Computed values

RbSc4FeIrTe2 (space group P4/mmm) was studied in DFT-r2SCAN, where its site magnetic moment (max.) equals 2.01 μ_B, its Js equals 0.05 T, its absolute DOS spin polarization at EF equals 6 % and its E(lowest non-FM order) − E(FM) equals 8 meV per magnetic atom.

Within r2SCAN+U, KMn8O16 (space group P1) (remark: the magnetic order is undecided) is found to have a site magnetic moment (max.) of 3.18 μ_B, a Js of 0.30 T and an E(lowest non-FM order) − E(FM) of -12.3 meV per magnetic atom.

Within DFT-r2SCAN, Fe5CoGe6 (iron cobalt germanide) (space group P2/m) is found to have a site magnetic moment (max.) of 2.39 μ_B, a Js of 0.00 T, an absolute DOS spin polarization at EF of 0.00 % and an E(lowest non-FM order) − E(FM) of -29 meV per magnetic atom.

AlV4SiO8 (space group F-43m) was studied in DFT-r2SCAN, where its site magnetic moment (max.) equals 1.89 μ_B, its Js equals 0.00 T, its absolute DOS spin polarization at EF equals 0.00 % and its E(lowest non-FM order) − E(FM) equals -338 meV per magnetic atom.

Cs2NiO2 (space group I4/mmm) was studied in r2SCAN+rVV10, where its site magnetic moment (max.) equals 1.26 μ_B, its Js equals 0.00 T and its E(lowest non-FM order) − E(FM) equals -5 meV per magnetic atom.

Within r2SCAN+U+rVV10, Fe5O6 (iron oxide) (space group P1) is found to have a site magnetic moment (max.) of 3.85 μ_B, a Js of 0.00 T and an E(lowest non-FM order) − E(FM) of -114 meV per magnetic atom.

Within DFT-r2SCAN, Fe3Si (space group I4/mmm) is found to have a site magnetic moment (max.) of 2.61 μ_B, a Js of 1.86 T, an absolute DOS spin polarization at EF of 25 % and an E(lowest non-FM order) − E(FM) of 122 meV per magnetic atom. Experimentally, Fe3Si (Fm-3m) has an ordered moment of 2.2 μB (for Fe, the larger of two, with eight Fe neighbours) and a saturation magnetisation of 1.24 T.

Mn7W(PO4)12 (space group P1) was studied in DFT-r2SCAN (remark: the magnetic order is undecided), where its site magnetic moment (max.) equals 2.46 μ_B, its Js equals 0.28 T, its absolute DOS spin polarization at EF equals 98 % and its E(lowest non-FM order) − E(FM) equals 2 meV per magnetic atom.

Within DFT-r2SCAN, TiNbC (titanium niobium carbide) (space group P3m1) (remark: the magnetic order is undecided) is found to have a site magnetic moment (max.) of 0.19 μ_B, a Js of 0.19 T and an absolute DOS spin polarization at EF of 43 %.

Sc6Sn2B (scandium tin boride) (space group Fm-3m) was studied in DFT-r2SCAN, where its site magnetic moment (max.) equals 0.18 μ_B, its Js equals 0.14 T, its absolute DOS spin polarization at EF equals 39 % and its E(lowest non-FM order) − E(FM) equals 12 meV per magnetic atom.

Ni3O4 (space group Cmmm) was studied in r2SCAN+U, where its site magnetic moment (max.) equals 1.66 μ_B, its Js equals 0.00 T and its E(lowest non-FM order) − E(FM) equals -105 meV per magnetic atom.

Ni5Fe4Te4 (nickel iron telluride) (space group I4/m) was studied in DFT-r2SCAN, where its site magnetic moment (max.) equals 3.08 μ_B, its Js equals 0.00 T, its absolute DOS spin polarization at EF equals 0.00 % and its E(lowest non-FM order) − E(FM) equals -35 meV per magnetic atom.

Co6Ta2Mo2O17 (cobalt tantalum molybdenum oxide) (space group R32) was studied in r2SCAN+U+rVV10, where its site magnetic moment (max.) equals 2.61 μ_B, its Js equals 0.00 T and its E(lowest non-FM order) − E(FM) equals -5 meV per magnetic atom.

Within DFT-r2SCAN, Ti6Sn2O (titanium tin oxide) (space group I4/mmm) is found to have a site magnetic moment (max.) of 0.50 μ_B, a Js of 0.00 T, an absolute DOS spin polarization at EF of 0.00 % and an E(lowest non-FM order) − E(FM) of -23 meV per magnetic atom.

Within DFT-r2SCAN, α-AgSO4 (space group C2/c) is found to have a site magnetic moment (max.) of 0.43 μ_B, a Js of 0.00 T and an E(lowest non-FM order) − E(FM) of -56 meV per magnetic atom.

Within DFT-r2SCAN, Co3Ir (space group C2/m) is found to have a site magnetic moment (max.) of 2.04 μ_B, a Js of 1.51 T, an absolute DOS spin polarization at EF of 59 % and an E(lowest non-FM order) − E(FM) of 43 meV per magnetic atom.